DFT results

| formula | symmetry | system | measured | method | remark | result |
|---|---|---|---|---|---|---|
| Sb₂SeTe₂ | R3m | - | - | PBE+D3(BJ) | - | elastic constant C33 53.27 GPa; elastic constant C44 37.44 GPa; Poisson's ratio (Hill average) 0.241 |
| 1T-HfSe₂ | P3̄m1 | - | - | rev-vdW-DF2 | - | elastic constant C33 41.19 GPa; elastic constant C44 12.39 GPa; Poisson's ratio (Hill average) 0.219 |
| Sn | P6₃/mmc | - | Sn (I41/amd): Poisson's ratio = 0.34 (298 K), Vickers hardness = 5 kgf/mm² (typical value), longitudinal speed of sound = 3.32 km/s (293 K, isotropic solid), transverse speed of sound = 1594 m/s (293 K) | DFT (r2SCAN) | - | elastic constant C33 90.04 GPa; elastic constant C44 21.66 GPa; Poisson's ratio (Hill average) 0.254; Vickers hardness (empirical estimate) 3.857 GPa; longitudinal speed of sound in a polycrystal 3.726 km/s; transverse speed of sound in a polycrystal 2.140 km/s |
| hcp Hf | - | - | C33 = 196.9 GPa (α, hcp, single crystal, 298 K, adiabatic), C44 = 55.7 GPa | DFT (PBE) | - | elastic constant C33 195.8 GPa; elastic constant C44 54.69 GPa; Drude plasma energy (mean over directions) 4.135 eV; Drude plasma energy (in the basal plane) 4.074 eV; Drude plasma energy (along c) 4.255 eV; resistivity times mean free path, ρλ (mean over directions) 13.86 10⁻¹⁶ Ω m² |
| Zn₄HgAs₃ | P4/mmm | - | - | optB88-vdW | - | elastic constant C33 29.39 GPa; elastic constant C44 6.24 GPa; Poisson's ratio (Hill average) 0.336; longitudinal speed of sound in a polycrystal 2.542 km/s; transverse speed of sound in a polycrystal 1.264 km/s; elastic Debye temperature 150.1 K |
| BAlAs₂ | P4̄m2 | - | - | DFT (PBE) | - | elastic constant C33 178.7 GPa; elastic constant C44 72.23 GPa |
| TlInSe2 | I4/mcm | - | C33 = 83.54 GPa (single crystal, ultrasonic pulse-echo overlap), C44 = 11.88 GPa (single crystal, ultrasonic pulse-echo overlap) | DFT (r2SCAN) | - | elastic constant C33 81.05 GPa; elastic constant C44 11.74 GPa; Poisson's ratio (Hill average) 0.286; longitudinal speed of sound in a polycrystal 2.617 km/s; transverse speed of sound in a polycrystal 1.433 km/s; elastic Debye temperature 155.1 K |
| Ga₃PAs₂ | P3m1 | - | - | DFT (PBEsol) | - | elastic constant C33 153.4 GPa; elastic constant C44 40.92 GPa |
| tetragonal ZrO₂ | - | - | Poisson's ratio = 0.31 (tetragonal, TZP ceramic) | DFT (r2SCAN) | - | elastic constant C33 301.0 GPa; elastic constant C44 27.47 GPa; Poisson's ratio (Hill average) 0.334 |
| 4H-Ge | - | initialized in the P63/mmc phase | - | DFT (PBEsol) | doubtful | elastic constant C33 137.2 GPa |
| Cs5RbBr6 | P-3m1 | - | - | DFT (PBEsol) | - | elastic constant C33 17.05 GPa; elastic constant C44 9.86 GPa |
| wurtzite GaAs | - | - | GaAs (F-43m): Knoop hardness = 7.35 GPa (Knoop microindentation), longitudinal speed of sound = 5.24 km/s, transverse speed of sound = 3.35 km/s (300 K); GaAs (sphalerite, F-43m): Poisson's ratio = 0.29 | LAK | - | elastic constant C33 158.0 GPa; elastic constant C44 39.29 GPa; Poisson's ratio (Hill average) 0.211; Vickers hardness (empirical estimate) 7.124 GPa; longitudinal speed of sound in a polycrystal 5.058 km/s; transverse speed of sound in a polycrystal 3.062 km/s |
| wurtzite InP | - | - | - | DFT (PBE) | - | elastic constant C33 118.6 GPa; elastic constant C44 25.58 GPa |
| ScInCu₂O₄ | P3̄m1 | - | - | DFT (r2SCAN) | - | elastic constant C33 373.6 GPa; elastic constant C44 19.84 GPa; Poisson's ratio (Hill average) 0.361; longitudinal speed of sound in a polycrystal 6.081 km/s; transverse speed of sound in a polycrystal 2.832 km/s; elastic Debye temperature 401.9 K |
| HfO₂ | P4₂/nmc | - | HfO2 (phase not stated): Poisson's ratio = 0.2 | DFT (PBEsol) | - | elastic constant C33 341.5 GPa; elastic constant C44 30.23 GPa; Poisson's ratio (Hill average) 0.333 |
| Al₃Ta | I4/mmm | keeping the VAl₃ lattice | - | DFT (PBE) | - | elastic constant C33 355.0 GPa; elastic constant C44 133.9 GPa; Poisson's ratio (Hill average) 0.209; longitudinal speed of sound in a polycrystal 6.909 km/s; transverse speed of sound in a polycrystal 4.188 km/s; elastic Debye temperature 561.9 K |
| Bi₂Li₅Na | P3m1 | - | - | DFT (r2SCAN) | - | elastic constant C33 53.65 GPa; elastic constant C44 13.24 GPa; Poisson's ratio (Hill average) 0.190; longitudinal speed of sound in a polycrystal 3.399 km/s; transverse speed of sound in a polycrystal 2.102 km/s; elastic Debye temperature 243.2 K |
| WTe₂ | R3m | - | - | optB88-vdW | - | elastic constant C33 36.22 GPa; elastic constant C44 11.02 GPa; Poisson's ratio (Hill average) 0.237 |
| β-Mg3As2 | P-3m1 | - | - | PBEsol+SOC | - | elastic constant C33 93.68 GPa; elastic constant C44 27.26 GPa; Poisson's ratio (Hill average) 0.300; longitudinal speed of sound in a polycrystal 5.078 km/s; transverse speed of sound in a polycrystal 2.713 km/s; elastic Debye temperature 327.1 K |
| ReSSe | P6₃mc | - | - | PBE+D3(BJ) | - | elastic constant C33 65.60 GPa; elastic constant C44 19.86 GPa |
| BAlN2 | P-4m2 | - | - | DFT (PBEsol) | - | elastic constant C33 517.2 GPa; elastic constant C44 209.1 GPa |
| wurtzite GaN | - | keeping the AlN lattice | unstrained GaN (P63mc): Poisson's ratio = 0.18 (single crystal, 298 K), longitudinal speed of sound = 7.8 km/s (from the single-crystal elastic constants), transverse speed of sound = 4.44 km/s (from the single-crystal elastic constants), Debye temperature = 608 K; unstrained GaN (wurtzite, P63mc): C33 = 398 GPa, C44 = 105 GPa (single crystal, bulk) | DFT (PBE) | - | elastic constant C33 450.2 GPa; elastic constant C44 90.80 GPa; Poisson's ratio (Hill average) 0.322; longitudinal speed of sound in a polycrystal 7.818 km/s; transverse speed of sound in a polycrystal 4.003 km/s; elastic Debye temperature 607.1 K |
| α-Zr | - | - | C33 = 164.8 GPa (single crystal, ultrasonic), C44 = 33.4 GPa (hexagonal, single crystal, 298 K), Poisson's ratio = 0.34 (298 K), longitudinal speed of sound = 4.7 km/s, transverse speed of sound = 2250 m/s (hexagonal, 298 K), Debye temperature = 291 K (compiled low-temperature limit) | DFT (PBE) | - | elastic constant C33 164.6 GPa; elastic constant C44 25.71 GPa; Poisson's ratio (Hill average) 0.338; longitudinal speed of sound in a polycrystal 4.638 km/s; transverse speed of sound in a polycrystal 2.296 km/s; elastic Debye temperature 268.3 K |
| SnSi₅ | P3m1 | - | - | DFT (r2SCAN) | - | elastic constant C33 182.0 GPa; elastic constant C44 50.74 GPa; Poisson's ratio (Hill average) 0.221; Vickers hardness (empirical estimate) 8.581 GPa; longitudinal speed of sound in a polycrystal 7.024 km/s; transverse speed of sound in a polycrystal 4.205 km/s |